Q: What does r²SCAN give for La4Pd3O8 [I4/mmm, no. 139]?
A: The lowest zone-center optical phonon frequency (negative if imaginary) is 21.16 cm-1.

Task: estimate the PET-OMat-S (machine-learned potential) result for InGa4PAs4 [R3m, no. 160].
Answer: lowest zone-center optical phonon frequency (negative if imaginary) 37.74 cm-1

Task: estimate the HSE result for Ca4In [I4/m, no. 87].
Answer: lowest zone-center optical phonon frequency (negative if imaginary) 88.83 cm-1

Task: estimate the MACE-MPA-0 (machine-learned potential) result for NiAg4Sn [C2/m, no. 12] (remark: doubtful: it relaxed to a cell whose proportions differ from the given one's by over 8%).
Answer: lowest zone-center optical phonon frequency (negative if imaginary) 52.33 cm-1

Q: What does GGA-PBEsol give for Sr2H2BrI [P4mm, no. 99]?
A: The lowest zone-center optical phonon frequency (negative if imaginary) is 71.57 cm-1, the average electronic part of the relative permittivity is 4.346, the directionally averaged long-wavelength refractive index is 2.085 and the extraordinary minus ordinary refractive index is 0.013.

Task: estimate the MACE-MPA-0 (machine-learned potential) result for NbTaV [Imma, no. 74].
Answer: lowest zone-center optical phonon frequency (negative if imaginary) 88.38 cm-1

Q: What does GGA-PBEsol give for In3Ga2As2Sb3 [R3m, no. 160]?
A: The lowest zone-center optical phonon frequency (negative if imaginary) is 27.19 cm-1.

Q: What does GGA-PBEsol give for CdHgSTe [Pmm2, no. 25] (under biaxial strain of +0.8% in the (001) plane)?
A: The lowest zone-center optical phonon frequency (negative if imaginary) is 14.19 cm-1.

Task: estimate the LDA result for Ca4N2ClI [P-6m2, no. 187] (uniaxial [11-20] strain of -3%).
Answer: lowest zone-center optical phonon frequency (negative if imaginary) 69.27 cm-1

When Cd0.5Zn0.5Te (alloy, F-43m) is measured, the thermal conductivity is 2.473 W/(m K) (295 K, photopyroelectric diffusivity and effusivity).
Q: What does GGA-PBEsol give for CdZnTe2 [Pmn21]?
A: The lowest zone-center optical phonon frequency (negative if imaginary) is 27.54 cm-1, the directionally averaged lattice thermal conductivity κL at 300 K is 4.565 W m⁻¹ K⁻¹ and the average κL at 300 K (isotopically pure) is 4.644 W m⁻¹ K⁻¹.

Task: estimate the GGA-PBEsol result for Al6N5P [P31m, no. 157] (under biaxial strain of +1.2% in the (0001) plane).
Answer: lowest zone-center optical phonon frequency (negative if imaginary) 198.4 cm-1, directionally averaged lattice thermal conductivity κL at 300 K 60.51 W m⁻¹ K⁻¹, lattice thermal conductivity κ⊥ (normal to c) at 300 K 57.46 W m⁻¹ K⁻¹, c-axis phonon thermal conductivity κph at T = 300 K 66.60 W m⁻¹ K⁻¹ and average κL at 300 K (isotopically pure) 60.53 W m⁻¹ K⁻¹

Task: estimate the GGA-PBEsol result for MgSiPBi [I212121, no. 24].
Answer: lowest zone-center optical phonon frequency (negative if imaginary) 48.19 cm-1

Q: What does HSE give for C54 TiGe2 (under biaxial strain of -1% in the (001) plane)?
A: The lowest zone-center optical phonon frequency (negative if imaginary) is 100.5 cm-1.

Task: estimate the GGA-PBEsol result for TaNbMoAl [P4mm, no. 99].
Answer: lowest zone-center optical phonon frequency (negative if imaginary) 127.7 cm-1, phonon-limited in-plane resistivity ρab at 300 K 25.11 μΩ·cm, phonon contribution to the c-axis resistivity at 300 K 44.71 μΩ·cm, electron-phonon coupling constant λ 0.422 and electronic mean free path ℓ at 300 K 4.794 nm

Task: estimate the LDA result for chalcopyrite CdSnAs2 [I-42d, no. 122] (under biaxial strain of -0.8% in the (110) plane).
Answer: lowest zone-center optical phonon frequency (negative if imaginary) 42.19 cm-1

Task: estimate the r2SCAN+D3(BJ) result for Td-WSe2.
Answer: lowest zone-center optical phonon frequency (negative if imaginary) 10.34 cm-1

Q: What does GGA-PBEsol give for MgTiCu4 [F-43m, no. 216]?
A: The lowest zone-center optical phonon frequency (negative if imaginary) is 99.32 cm-1, the electron-phonon coupling constant λ is 0.196 and the electronic mean free path ℓ at 300 K is 7.877 nm.

Q: What does GGA-PBEsol give for TiPtCu2 [P4/mmm, no. 123] (lattice fixed to that of HfPtCu2)?
A: The lowest zone-center optical phonon frequency (negative if imaginary) is 81.53 cm-1.

Task: estimate the HSE result for La2Ni2Sn [Immm, no. 71].
Answer: lowest zone-center optical phonon frequency (negative if imaginary) 84.51 cm-1

Task: estimate the r²SCAN result for CsC2O2 [C2/m, no. 12].
Answer: lowest zone-center optical phonon frequency (negative if imaginary) 55.43 cm-1, average electronic part of the relative permittivity 2.650 and directionally averaged long-wavelength refractive index 1.628

Q: What does r²SCAN give for InGa2B2As5 [R3m] (at 1.5 GPa)?
A: The lowest zone-center optical phonon frequency (negative if imaginary) is 37.15 cm-1.

Q: What does PET-OMat-S (machine-learned potential) give for Mn2B2Si [Cmmm, no. 65] (under biaxial strain of -2.4% in the (001) plane) (remark: doubtful: it relaxed to a cell whose proportions differ from the given one's by over 8%)?
A: The lowest zone-center optical phonon frequency (negative if imaginary) is 202.2 cm-1.

Task: estimate the rVV10 result for WOF3 [Cmcm, no. 63] (under biaxial strain of +2.4% in the (100) plane).
Answer: lowest zone-center optical phonon frequency (negative if imaginary) 96.58 cm-1

Q: What does rVV10 give for AgNCO [Cmcm, no. 63] (under biaxial strain of -0.8% in the (010) plane)?
A: The lowest zone-center optical phonon frequency (negative if imaginary) is 23.26 cm-1.